DFT results

rhombohedral W2GaC (tungsten gallium carbide) (space group R3m, no. 160) by LDA (VWN) -> DOS near EF (about ±0.2 eV) 0.634 states/eV per atom, average vF 4.303 10⁵ m/s
rhombohedral Mg2Co3Ga intermetallic (space group R-3m, no. 166) by PBEsol+SOC -> net magnetic moment μ 0.63 μ_B/atom
orthorhombic Ti5Ru intermetallic (space group Cmmm, no. 65), ε_[100] = +3%, uniaxial by CHGNet 0.3.0 (machine-learned potential) -> energy relative to the unstrained structure 2.618 meV atom⁻¹, uniaxial normal stress (compression negative) 1.642 GPa
ZnV2O6 (space group C2), +1.8% shear strain between [010] and [001] by BLYP -> energy relative to the unstrained structure 0.457 meV atom⁻¹, shear stress σs 0.538 GPa
Rb2Li2TeSe (space group Imma), -1% uniaxial strain along [001] by DFT (r2SCAN) -> energy relative to the unstrained structure 0.231 meV atom⁻¹, uniaxial normal stress (compression negative) -0.253 GPa
CsCl-type YAl by DFT (LDA) -> DOS near EF (about ±0.4 eV) 0.411 states/eV per atom
rhombohedral LaPd2Si (lanthanum palladium silicide) (space group R-3m, no. 166), lattice fixed to that of LaPd2Ga by DFT (r2SCAN) (remark: without LO-TO splitting) -> highest Γ-point phonon frequency 248 1/cm
orthorhombic Ni2CuAl intermetallic (space group Pmmm, no. 47) by DFT (r2SCAN) -> K0 185 GPa
B1 GaP by HISS -> average volume per atom 16.5 Å^3/atom [lab value: GaP (F-43m): volume = 20.24 Å³/atom (diffraction)]
monoclinic BiInTe3 (bismuth indium telluride) (space group P21/m, no. 11) by r2SCAN+SOC (remark: doubtful: it includes the strain energy of another functional's geometry) -> formation energy from the elements -0.26 eV per atom
hexagonal ordered BaZnSi0.5Ge0.5 (space group P-6m2, no. 187) by DFT (r2SCAN) -> average volume per atom 27.3 Å^3/atom
ε1-Cu3Ge (space group Pmmn), -1.5% biaxial strain in the (001) plane by DFT (r2SCAN) -> average volume per atom 12.2 Å^3/atom